DFT results

- Pb3ZrHfSnO9 (Pm), +0.5% uniaxial strain along [100]: DFT (PBEsol) lattice constant a 5.942 Å, unit-cell parameter b 4.106 Å, c 9.188 Å, density 9.030 g/cm3, mean nearest-neighbor separation 2.100 Å, minimum first-shell distance around Hf 1.989 Å
- TiSi2O6 (C222, #21), at a pressure of 4 GPa: DFT (PBEsol) (remark: without LO-TO splitting) top zone-centre optical mode 1192 1/cm
- Ta6C5 (C2/m, #12): WC average volume per atom 11.9 Å³ per atom
- ordered In0.25Ga0.25Al0.5N (Pmm2, #25): DFT-LDA (remark: doubtful: it includes the strain energy of another functional's geometry) formation enthalpy -0.83 eV atom⁻¹
- C, sheet, -0.5% biaxial strain in its plane: DFT (PBEsol) electron work function 4.26 eV
- ordered Ga0.25Al0.75N (Pm, #6), Pm-type order, 38% pairs of dissimilar atoms: HSE06@PBE calculated E_gap 4.90 eV; vs expt.: Ga0.25Al0.75N (alloy, P63mc): band gap 5.2 eV (film, doped, 295 K, photoluminescence)
- ordered Mg0.5Hg0.5Se0.5Te0.5 (P3m1, #156): PET-MAD-S 1.6 (machine-learned potential) (remark: without LO-TO splitting) top zone-centre optical mode 283 1/cm
- PdNiGe2 (Pmn21, #31), -0.8% biaxial strain parallel to (010): DFT (PBE) average DOS within approximately ±0.2 eV of the Fermi level 0.291 states/eV per atom, total energy per atom referenced to zero strain 1.033 meV/atom, half-trace of the in-plane stress tensor (compression negative) -1.020 GPa
- Cs2S3 (Cmc21, #36): DFT (PBEsol) hole effective mass m_h* harmonically averaged over directions 3.075 m₀
- L12 LuPd3: DFT (PBE) average volume per atom 17.1 Å³ per atom; vs expt.: volume 16.43 Å³/atom (diffraction)
- MgAl2SnO6 (R32, #155), at a pressure of 8 GPa: HSE06@PBE calculated E_gap 3.43 eV
- Hf3C2N (C2/m, #12), (010)-plane biaxial strain: +2.25%, cell clamped out of plane: vdW-DF-C09 average DOS within approximately ±0.4 eV of the Fermi level 0.202 states/eV per atom